| crystal | symmetry | theory | calculated least direct gap [eV] | calculated band gap with spin-orbit coupling [eV] | measured |
|---|---|---|---|---|---|
| YNbO4 | P2/c | HSE06 hybrid DFT | 5.33 | 4.97 | YNbO4 (C2/c): band gap = 4.1 eV; YNbO4 (monoclinic fergusonite, C2/c): band gap = 4.55 eV (powder, UV-vis diffuse reflectance) |